* monazite LaPO4: r²SCAN0 static dielectric constant κ 11.0 [observed: static permittivity 10.4 (polycrystal, microwave resonance)]
* L12-ordered CoPt3: revPBE+D3 (remark: in its own antiferromagnetic order) magnetic moment 0.00 μ_B/atom [observed: saturation moment per atom 0.61 μB]
* RuSe2 (Pa-3): RPBE atomic volume 18.3 Å³/atom [observed: volume 17.42 Å³/atom (diffraction)]
* CaMg2 (P63/mmc): r²SCAN+rVV10 formation energy per atom -0.13 eV per atom [observed: formation enthalpy -40.2 kJ/mol (Laves phase, 298 K, Sn solution calorimetry)]